First-principles data

Suzuki-type Na6CdCl8; PBEsol; electron effective mass: 0.47 m0
Mn2Fe2CoNi3 in P4mm; MEAM (force field); arithmetic mean of the Voigt and Reuss shear moduli: 63.53 GPa; VRH-averaged elastic modulus E: 170.1 GPa; single-crystal elastic constant C11: 306.3 GPa; single-crystal elastic constant C12: 83.44 GPa; single-crystal elastic constant C13: 133.5 GPa; single-crystal elastic constant C33: 264.2 GPa
CdZnSSe in P3m1, same cell size and shape as HgZnSSe; HSE06@PBE; calculated minimum direct band gap: 2.098 eV [experimental value: Cd0.5Zn0.5S0.5Se0.5 (wurtzite, P63mc): band gap = 2.43 eV (film, 300 K, optical transmission)]
AgNaCl2 in R-3m; PBEsol; ΔHf: -1.13 eV per atom
silver(I) metaphosphate (AgPO3) in R3m; r2SCAN0; calculated bandgap energy: 4.02 eV
HfZrV2Si4 in Pmm2, same cell size and shape as HfZrTi2Si4; PBEsol; DOS within ~0.2 eV of EF: 0.560 states/eV per atom
4H-carborundum, input structure: variant 1 in space group P63mc; PET-MAD-S 1.6 (machine-learned potential) (remark: doubtful: it includes the strain energy of another functional's geometry); structural energy difference relative to the P-6m2 form: -516.9 meV per atom
RbScPBr in R3m; r²SCAN; V/N: 28.2 Å³/atom
Hg2SeTe in P3m1; AM05 (remark: without LO-TO splitting); ω_max(Γ): 162 cm⁻¹
KScZn2F8 in Cm; WC; V/N: 13.4 Å³/atom
Mo2Re2S7Se in P3m1; PBE (remark: doubtful: it includes the strain energy of another functional's geometry); ΔHf: -0.58 eV per atom
scandium orthoaluminate (ScAlO3) in Cm; LDA; orientationally averaged effective hole mass (harmonic average): 3.211 m0
Fe3CoPd2 in P3m1; PET-OMat-S (machine-learned potential) (remark: without LO-TO splitting); ω_max(Γ): 250 cm⁻¹
WSe3 in P4/ncc, -2% biaxial strain in the (001) plane; PBE+D3(BJ); electron effective mass: 0.28 m0
In5PAs4 in I-4m2, (001) in-plane biaxial strain of +1.5%; PBE; ε⊥ (normal to the (001) plane): -1.623 %
CsCl-type indium monoantimonide in Pm-3m; PBEsol; DOS within ~0.2 eV of EF: 0.584 states/eV per atom